With WC, we obtain for the (110) surface of B2 TiZn (space group Pm-3m) (10.9 Å film) a workfunction of 4.30 eV.
With PBE, we obtain for the (110) surface of Fe3Ni2 (space group C2/m) (11.2 Å film) a workfunction of 4.33 eV.
Calculations on a sulfur substitutional on chlorine in a sheet of vanadium(III) oxychloride (VOCl) (12.5% S-doped) with PBEsol yield a workfunction of 5.22 eV.
With r²SCAN, we obtain for Ta substituting for Nb in a sheet of NbWS2Te2 (16.7% Ta) (remark: doubtful) a workfunction of 4.92 eV.
With PBEsol, we obtain for a (11-20)-oriented surface of silver indium telluride (AgInTe2) (space group R-3m) (6.3 Å thick) a workfunction of 4.71 eV.
With PBE, we obtain for the B1 cadmium oxide(110) surface (20.3 Å thick) a workfunction of 4.96 eV.
Calculations on the LuOs2Si2(100) surface (space group I4/mmm) (8.2 Å thick) with PBE yield a workfunction of 4.59 eV.
Calculations on the (110) surface of NbP (space group I41md) (5.8 Å film) with PBE yield a workfunction of 3.55 eV.
With PBE, we obtain for the face-centered cubic platinum(001) surface (6.0 Å thick) a workfunction of 5.67 eV. As measured, Pt (Fm-3m) has a work function of 5.36 eV (approximate value).
Calculations on the C11b molybdenum digermanide(110) surface (4.7 Å thick) with PBE yield a workfunction of 4.42 eV.
Calculations on the HfZrAs4(100) surface (space group Pmn21) (5.5 Å thick) with vdW-DF-C09 yield a workfunction of 4.51 eV.
With PBE, we obtain for the CoZn(10-10) surface (space group P63/mmc) (6.8 Å thick) a workfunction of 4.48 eV.
With PBE, we obtain for the Hf2ZrCN2(10-10) surface (space group P-3m1) (11.3 Å thick) a workfunction of 3.75 eV.
Calculations on the (10-11) surface of PtCu (space group R-3m) (6.9 Å film) with PBE yield a workfunction of 5.25 eV.
Calculations on a thin film exposing the (11-20) face of Ni2AsI (~8 Å thick, indexed on the ordered crystal's axes, outermost I replaced by Br) with LDA yield a workfunction of 5.45 eV.
With PBE, we obtain for the PtSn4(001) surface (space group Ccce) (12.8 Å thick) a workfunction of 4.09 eV. As measured, PtSn4 (orthorhombic PtSn4, Ccce) has a work function of 4.7 eV (film, (010) face, photoemission secondary electron cut-off).